In experiments on C (Fd-3m), the band gap is 5.45 eV (diamond, 298 K). rSCAN predicts that diamond (carbon) has a calculated electronic band gap of 4.37 eV.

LAK gives AuCl₂Cs₄H in P2/m a calculated electronic band gap of 2.64 eV.

HSE06+D3(BJ) gives HfPtSSe3 in P3m1 (at 6 GPa) a calculated electronic band gap of 0.00 eV.

sX-LDA predicts that HfO₄Sn in I4₁/amd has a calculated electronic band gap of 3.99 eV.

N12 predicts that Cd4Zn2Se5Te in P3m1 (at 0.5 GPa) has a calculated electronic band gap of 0.00 eV.

HSE06 hybrid DFT predicts that CuPd₂Sn₄ in R-3m (+1.6% (10-10) biaxial strain, out-of-plane dimension fixed) has a calculated electronic band gap of 0.00 eV.

HSE06 hybrid DFT predicts that half-Heusler HfPdSn has a calculated electronic band gap of 0.61 eV.

HISS+SOC predicts that Ir₄Mg₃Zr in Im-3m has a calculated electronic band gap of 0.00 eV.

As measured, unstrained ZnS (β (cubic)) has a band gap of 3.6 eV (direct). HSEsol gives 10H-zinc(II) sulfide in P6₃mc ((0001) in-plane biaxial strain of -2.4%) a calculated electronic band gap of 3.27 eV.

OFR2 gives H₈Hf₃Zr in I4/mmm a calculated electronic band gap of 0.00 eV.

HSE06 hybrid DFT gives BeCd₂SSe₂ in P3m1 a calculated electronic band gap of 0.54 eV.

Measurements on SnO2 (rutile, P42/mnm) find a band gap of 3.5 eV. evGW0@r2SCAN gives anatase-type SnO2 in I41/amd a calculated electronic band gap of 3.96 eV.

HSE06 hybrid DFT gives CsLiCdSe2 in I-4m2 a calculated electronic band gap of 2.64 eV.

As measured, unstrained MgSe (zinc blende, F-43m) has a band gap of 4.05 eV (300 K). GLLB-SC gives zinc blende magnesium selenide in F-43m ((001) in-plane biaxial strain of +0.8%) a calculated electronic band gap of 4.95 eV.

HSE06 hybrid DFT gives GeV in P2₁3 (lattice fixed to that of RuGe) a calculated electronic band gap of 0.00 eV.

HISS predicts that tetragonal diplatinum silicide (+5.4% shear, axes [110] and [001]) has a calculated electronic band gap of 0.00 eV.

N12 gives AlCuHg₂Se₄ in I-42m (remark: doubtful: the gap is so narrow that the bands may be crossed or inverted) a calculated electronic band gap of 0.02 eV.

r2SCAN meta-GGA predicts that H₄PtSr₂ in I4/mmm has a calculated electronic band gap of 1.29 eV.

HSE06 hybrid DFT predicts that InGaSe2 in Cc has a calculated electronic band gap of 1.25 eV.

DD-r2SCANH predicts that Cl₆GeNa₂Sr in R3 has a calculated electronic band gap of 6.57 eV.

WC predicts that D03 Fe₃Ge ((110) in-plane biaxial strain of +3%) has a calculated electronic band gap of 0.00 eV.

r2SCAN0 gives GdTaO4 in P2/c a calculated electronic band gap of 6.84 eV.

r2SCAN+rVV10 gives Ba₄BiOSb in I4mm a calculated electronic band gap of 0.89 eV.

HSE12s+SOC predicts that CuGe₂HfPd in I-4m2 has a calculated electronic band gap of 0.00 eV.

In experiments on unstrained FeGe (hexagonal kagome (CoSn type), P6/mmm), the band gap is 0 eV (metallic, no gap). HSE06 hybrid DFT gives kagome iron germanide (-1.2% [1-100] uniaxial strain) a calculated electronic band gap of 0.00 eV.

HSE06 hybrid DFT predicts that Hg₂SeTe₃Zn₂ in P3m1 ((10-10) in-plane biaxial strain of -2.4%) has a calculated electronic band gap of 0.36 eV.

HSE06 hybrid DFT predicts that AlGaPd in P-6m2 has a calculated electronic band gap of 0.00 eV.

HSE06 hybrid DFT gives AuPd₃ in I4/mmm ((100) in-plane biaxial strain of -1.5%) a calculated electronic band gap of 0.00 eV.

HISS gives Si₂TaTi in Pmn2₁ (lattice fixed to that of ZrTiSi₂) a calculated electronic band gap of 0.00 eV.

DD-r2SCANH predicts that boron monoselenide in R-3m (lattice fixed to that of BS) has a calculated electronic band gap of 2.91 eV.

In experiments on unstrained InN (zincblende, F-43m), the band gap is 0.61 eV (direct). HSE06 hybrid DFT gives zinc blende indium(III) nitride (+2.4% (001) biaxial strain, out-of-plane dimension fixed) a calculated electronic band gap of 0.24 eV.

DD-r2SCANH predicts that BaCaS₂ in R-3m has a calculated electronic band gap of 3.79 eV.